Calculated properties

According to r²SCAN, Li3CrN3 in C2221 has a net magnetic moment μ of 0.00 Bohr magnetons per atom.
At the r²SCAN level, marcasite-type OsTe$_2$ shows a density ρ of 10.61 g/cm^3, a signed distance to the hull of all other phases (positive above) of -146 meV per atom and an E$_{coh}$ of 4.37 eV/atom.
According to r²SCAN, CuMn$_2$NTe in P4/mmm has a largest local moment of 3.75 μB, a net magnetization of 0.00 T, an absolute spin polarisation at the Fermi level of 0.0 % and an energy advantage of parallel spin alignment over the best alternative arrangement of -295 meV per magnetic atom.
At the r²SCANh level, RhPSe in P2$_1$3 shows a formation energy of -0.82 eV/atom.
At the DD-r²SCANH level, the calcium magnesium silicide CaMgSi in Pnma shows a theoretical E$_{gap}$ of 0.37 eV. Experiment gives CaMgSi (Pnma) a band gap of 0.26 eV (photoemission).
At the GGA-PBE level, the Ta-Ir-Zn compound TaIr$_6$Zn in Fm-3m shows a formation energy of -0.28 eV/atom.
According to r²SCAN+rVV10, Ba$_3$CrSbO$_3$ in P6$_3$/m has a density ρ of 5.54 g/cm^3, a signed distance to the hull of all other phases (positive above) of -62 meV per atom and an E$_{coh}$ of 5.11 eV/atom.
According to GGA-PBE, the manganese hydride Mn$_2$H in P-3m1 has a net magnetic moment μ of 0.00 Bohr magnetons per atom.
According to r²SCAN+U, the barium nickel oxide BaNi$_4$O$_8$ in R-3m has an average volume per atom of 13.7 Å^3/atom.
At the DD-r²SCANH with spin-orbit coupling level, the lutetium aluminum oxide LuAlO$_3$ in Pnma shows a DD-r²SCANH E$_g$(min. direct) − E$_g$(fundamental) of 0.00 eV.
According to r²SCAN+rVV10, BaPd(SeO$_3$)$_2$ in C2/c has a density ρ of 4.93 g/cm^3, a signed distance to the hull of all other phases (positive above) of 15 meV per atom and an E$_{coh}$ of 4.34 eV/atom.
According to r²SCAN, body-centered cubic W has an average volume per atom of 15.9 Å^3/atom. Experimentally, it has a volume of 15.85 Å³/atom (298 K, diffraction).
At the r²SCAN+U level, MgNiMnO4 in P4122 shows a density ρ of 4.69 g/cm^3 and a signed distance to the hull of all other phases (positive above) of -5 meV per atom.
At the r²SCAN+U level, the rubidium chromium oxide RbCrO$_2$ in R-3m (remark: the magnetic order is undecided) shows a largest local moment of 2.53 μB, a net magnetization of 0.67 T and an energy advantage of parallel spin alignment over the best alternative arrangement of 0.0 meV per magnetic atom.
According to HSE, Ti$_2$GeO$_6$ in C2 has a formation energy of -2.65 eV/atom.
According to r²SCAN+rVV10, the rhodium telluride RhTe$_8$ in R-3 has a dissimilarity of the filled rhodium d states to those of copper of 0.20 eV.